compound	space group	expt.	method	average volume per atom [Å3/atom]
MgZn<sub>2</sub>Se<sub>3</sub>	I-4m2, no. 119	-	PET-OMat-S (machine-learned potential)	24.7
frankdicksonite (BaF<sub>2</sub>)	-	volume 19.86 Å³/atom (diffraction)	PBE	19.9